Simulation summary

SnPb2MgSe4 (space group C2/m), at 3 GPa
functional: DFT (PBEsol)
remark: doubtful: the gap is so narrow that the bands may be crossed or inverted
calculated bandgap energy: 0.05 eV

InCuZr (space group P63mc)
functional: HSE12s
calculated bandgap energy: 0.00 eV

GaAsSiTe (space group P3m1)
functional: r²SCAN+D3(BJ)
calculated bandgap energy: 0.48 eV

ZnRb2GeTe4 (space group I-42m)
functional: LDA (VWN)
calculated bandgap energy: 0.56 eV

Ga2AsN (space group P-4m2)
functional: MS-B86bl
calculated bandgap energy: 0.00 eV

PtCsH2 (space group Cmcm)
functional: DFT (r2SCAN)
calculated bandgap energy: 0.00 eV

calcium pyroantimonate (Ca2Sb2O7) (space group C2/m)
functional: DFT (PBEsol)
calculated bandgap energy: 2.40 eV
experimental value: Ca2Sb2O7 (weberite, Imma): band gap = 3.9 eV

Ga3InN3As (space group Cm), +3% biaxial strain in the (010) plane, other dimensions held
functional: HISS
calculated bandgap energy: 0.00 eV

MgZn5Te6 (space group P3m1), -0.8% biaxial strain in the (10-10) plane
functional: DFT (r2SCAN)
calculated bandgap energy: 1.83 eV

gallium tantalate (GaTaO4) (space group C2/m)
functional: DFT (PBEsol)
calculated bandgap energy: 4.19 eV
experimental value: GaTaO4 (P2/c): band gap = 4.61 eV (powder, diffuse reflectance)

SrPdMg (space group P-6m2)
functional: vdW-DF3-opt1
calculated bandgap energy: 0.00 eV

Cd5SSe3Te (space group R3m)
functional: hybrid DFT (HSE06)
calculated bandgap energy: 0.80 eV